Calculated properties

compound, space group, functional, heat of formation [eV/atom], experiment
monoclinic CdP4, P2_1/c, r2SCAN+D3, -0.14, -
tetragonal Be12Ti, -, B3LYP, -0.15, -
tetragonal Mo2N, -, r2SCANh, -0.29, "formation enthalpy -81.89 kJ/mol (powder, 298 K, combustion calorimetry)"
tetragonal Pb2Pd, I4/mcm, r2SCAN, -0.22, -
cubic Bi12SiO20, I23, revPBE+D3, -1.37, -
zircon-type YbPO4, -, r2SCAN0, -3.30, "formation enthalpy -1937 kJ/mol (powder, 298 K, oxide-melt drop solution calorimetry)"
FeB-type ZrSi, -, rVV10, -0.83, "formation enthalpy -0.802 eV/atom (FeB type, 298 K)"
La2MgTiO6, P21/c, SCAN, -3.62, -
HoIr, Pm-3m, RPBE, -0.82, "formation enthalpy -161 kJ/mol (298 K, high temperature calorimetry)"
ferroelectric NaNO2, -, r2SCAN+rVV10, -0.98, formation enthalpy -359.4 kJ/mol (298 K)
rhombohedral LiNO3, R-3c, vdW-DF2, -1.03, "formation enthalpy -482.9 kJ/mol (298.15 K, National Bureau of Standards evaluation of thermochemical measurements)"
rock-salt LaN, Fm-3m, rev-vdW-DF2, -1.46, formation enthalpy -301.5 kJ/mol (298 K)
Cu3Au-type Rh3Hf, -, rVV10, -0.73, -
In4(P2S6)3, P21/c, BEEF-vdW, -0.38, -
inverse perovskite BaLiF3, -, PBE0, -3.65, -
tetragonal Tl6SI4, P4/mnc, optB88-vdW, -0.61, "formation enthalpy -595 kJ/mol (at 298 K, by electromotive force measurements)"
TmPt3, Pm-3m, "HSE06, corrected for spin-orbit coupling", -1.15, "formation enthalpy -364.4 kJ/mol (powder, direct synthesis calorimetry)"
beryl (Al2Be3Si6O18), -, r2SCAN, -3.08, "formation enthalpy -9007 kJ/mol (beryl, 298 K)"
olivine-type MgLiPO4, -, HSE06+D3, -2.74, -
cubic RhHf, Pm-3m, vdW-DF3-opt2, -0.84, "formation enthalpy -191.6 kJ/mol, or -0.9929 eV/atom (experimental value quoted from Topor and Kleppa)"
L12 Pt3Lu, Pm-3m, RPBE, -1.00, -
monoclinic CePO4, P2_1/c, r2SCAN+rVV10, -3.29, "formation enthalpy -1942.6 kJ/mol (monazite, 298 K)"
β-NaFeO2-type GaLiSe2, -, RPBE, -0.89, -
B11 ZrAg, P4/nmm, PBE0, -0.13, -
antifluorite Li2Se, Fm-3m, PBE, -1.27, formation enthalpy -425.8 kJ/mol (electrochemistry and calorimetry)
monoclinic Mo2S3, P2_1/m, HSEsol, -0.84, formation enthalpy -407.1 kJ/mol
alpha-Al2SrO4, -, optB88-vdW, -3.36, formation enthalpy -2338.9 kJ/mol (298 K)
bismuthinite (Bi2S3), -, r2SCAN+D4, -0.45, formation enthalpy -143.1 kJ/mol (bismuthinite)
rhombohedral Ca2N, R-3m, BLYP, -0.85, -
tetragonal WOCl4, I4, PBE0, -1.22, "formation enthalpy -671.11 kJ/mol, or -1.1593 eV/atom (single crystal, 298.15 K, solution calorimetry)"
rhombohedral YbNaS2, R-3m, vdW-DF-cx, -1.66, -
tetragonal AuCsI3 perovskite, I4/mmm, PBEsol, -0.71, -